DFT results

With PBEsol, we obtain for a neutral Al monovacancy (4-fold site) in ordered Mg$_{0.5}$Zn$_{0.5}$Al$_{2}$O$_{4}$ (space group R3m, No. 160) (56-site supercell) (remark: doubtful: the moment doesn't fit the electron count, so bands are partly filled on this k-mesh) a net spin magnetic moment per cell of 2.409 μB and a maximum site-projected spin moment of 0.170 μB.
Calculations on substitutional Bi on the Rh site in CuRhF$_{6}$ (space group R-3, No. 148) (1 of 4 replaced) with LDA yield a net spin magnetic moment per cell of 7.95 μB and a maximum site-projected spin moment of 0.799 μB.
Calculations on the (100) surface of NiCu5 (space group C2/m) (7.5 Å film) with LDA (remark: doubtful: it includes the strain energy of another functional's geometry) yield a γ$_{surf}$ of 2.59 J/m².
With PBEsol, we obtain for the V$_{2}$Co$_{2}$Au (100) surface (space group P4/mbm, No. 127) (10.2 Å thick layer) (remark: doubtful: the cells may be in different spin or electronic states, so their differences needn't come from the stated change) an average DOS within approximately ±0.2 eV of the Fermi level of 1.374 states/eV per atom.
With r2SCAN, we obtain for N substituting for O (site 8 of 8) in Al2TaNbO8 (space group Cm) (6.25% N) a calculated HOMO-LUMO gap of 1.454 eV.
Calculations on a neutral La interstitial in LaN2 (space group I4/mmm) (24-atom cell) with PBEsol yield an average DOS within approximately ±0.4 eV of the Fermi level of 0.461 states/eV per atom.
Calculations on Sc₂MnC₂ (space group C2/m) with r2SCAN yield a cell volume per atom of 13.2 Å³ per atom.
With PBEsol, we obtain for hexagonal Ga2S3 (space group P61) a formation energy per atom of -0.70 eV per atom. Measurements on Ga2S3 (Cc) find a formation enthalpy of -516 kJ/mol (298 K, thermochemical tables).
Calculations on Ni$_{4}$CuIn (space group F-43m, No. 216) with OFR2 (remark: not the ground state; doubtful) yield an average DOS within approximately ±0.4 eV of the Fermi level of 0.995 states/eV per atom.
Calculations on substitutional Hf on the Zr site in ZrPd$_{6}$In (space group P4/mmm, No. 123) (1 of 4 replaced) with r2SCAN yield a length of lattice vector a of 4.003 Å, a cell length c of 8.001 Å, a mean distance between the dopant and its 12 nearest neighbours of 2.806 Å and a ΔV/V (per-atom volumes) of -0.216 %.
With r2SCAN+D3(BJ), we obtain for substitutional Be on the Al site in ordered In$_{0.25}$Ga$_{0.5}$Al$_{0.25}$As (space group Amm2, No. 38) (1 of 4 replaced) a substitutional energy of 1.26 eV.
Calculations on FeAlO$_{4}$ (space group I4$_{1}$md, No. 109) with PBEsol (remark: not the ground state) yield a length of lattice vector a of 6.179 Å, a cell length c of 5.605 Å, a D$_{calc}$ of 4.557 g cm⁻³, an average nearest-neighbor distance of 1.819 Å and a smallest interatomic separation of 1.783 Å.
Calculations on the Nb$_{4}$Sn$_{3}$ (101) surface (space group I4/mmm, No. 139) (10.6 Å thick layer) with rev-vdW-DF2 yield a WF of 3.88 eV.
Calculations on a free-standing 2D crystal of GeSb$_{2}$Te$_{4}$ (GST-124) (space group Pbam, No. 55) (1-layer) with r2SCAN+rVV10 yield a formation energy per atom of 0.08 eV per atom.
Calculations on the Sc$_{4}$Pt$_{2}$AgZn (11-20) surface (space group R-3m, No. 166) (11.6 Å thick layer) with HISS yield a calculated VBM–CBM gap of 0.00 eV.
With MEAM (force field), we obtain for Mn3Fe9Co2Ni (space group Cm) a VRH shear modulus G of 49.05 GPa, a Hill-averaged Young's modulus of 134.3 GPa, a maximum zone-centre vibrational frequency of the computational cell of 263.2 1/cm, a mixing enthalpy with respect to R3m MnFe$_{3}$Ni and R3m MnFe$_{3}$Co of -0.053 meV per atom, a Poisson's ratio (Voigt–Reuss–Hill average) of 0.369 and a longitudinal sound velocity v$_{l}$ (polycrystalline) of 5.449 km/s.
With r2SCAN, we obtain for ordered ZnGeP$_{1.5}$As$_{0.5}$ (space group C2, No. 5) a bulk modulus B of 82 GPa.
With LDA, we obtain for the (11-20) surface of CoNiSn4 (space group R-3m) (6.5 Å film) (remark: doubtful: it includes the strain energy of another functional's geometry) a γ$_{surf}$ of 1.05 J/m².
With r2SCAN+rVV10, we obtain for the (010) surface of NaO2Cl (space group C2/c) (12.9 Å film) a γ$_{surf}$ of 0.36 J/m².
With AM05, we obtain for the ordered In$_{0.5}$Ga$_{0.5}$S$_{0.25}$Te$_{0.75}$ (11-20) surface (space group R3m, No. 160) (10.4 Å thick layer) an average DOS within approximately ±0.2 eV of the Fermi level of 0.245 states/eV per atom.
Calculations on ordered Ta$_{0.125}$Nb$_{0.875}$As$_{0.375}$P$_{0.625}$ (space group C2, No. 5) with r2SCAN yield a length of lattice vector a of 10.68 Å, a unit cell dimension b of 11.56 Å and a cell length c of 4.785 Å.
With PBEsol, we obtain for a neutral O interstitial in HfGeO4 (space group P21212) (24-atom cell, from the pure elements) a formation energy E$_{f}$ of 1.87 eV.
Calculations on the (010) surface of Ag2Zn2TeO6 (space group C2/m) (4.6 Å film) with HSE06 yield a calculated min. direct gap of 3.010 eV.
Calculations on the anatase titania (110) surface (space group I4$_{1}$/amd, No. 141) (4.0 Å thick layer) with PBEsol yield an EA of 4.14 eV. Measurements on TiO2 (anatase, I41/amd) find an electron affinity of 4.1 eV (conduction band minimum relative to vacuum).
With HSE03, we obtain for the LiSnAs (10-11) surface (space group R-3m, No. 166) (14.4 Å thick layer) a calculated VBM–CBM gap of 0.61 eV.
With LDA, we obtain for ordered PtS$_{0.4}$Se$_{0.6}$Te (space group P3m1, No. 156) an average DOS within approximately ±0.4 eV of the Fermi level of 0.333 states/eV per atom.
With HSE06, we obtain for substitutional Sb on the Se site (5-fold site) in La$_{4}$MnOSe$_{6}$ (space group P6$_{3}$mc, No. 186) (1 of 12 replaced) a calculated maximum gap around the Fermi energy of 1.104 eV, a calculated HOMO-LUMO gap of 0.588 eV, a net spin magnetic moment per cell of 9 μB and a maximum site-projected spin moment of 4.418 μB.
With r2SCAN, we obtain for Co substituting for B in BN (space group F-43m) (6.25% Co) a net spin magnetic moment per cell of 2 μB and a maximum site-projected spin moment of 1.554 μB.
Calculations on a neutral Os-on-Hf antisite in HfOsP (space group P31m, No. 157) (27-site supercell) with PBEsol yield an average DOS within approximately ±0.4 eV of the Fermi level of 0.424 states/eV per atom.
With BLYP, we obtain for the (100) surface of SrRhCoSi2 (space group I-4m2) (6.0 Å film) (remark: doubtful) an average DOS within approximately ±0.2 eV of the Fermi level of 0.615 states/eV per atom.
Calculations on Zr8Au (space group I4/mmm) with EV93 yield an average DOS within approximately ±0.2 eV of the Fermi level of 1.331 states/eV per atom.
With PET-OMat-S (machine-learned potential), we obtain for RbCaVI5Cl (space group P1) a cell volume per atom of 43.5 Å³ per atom.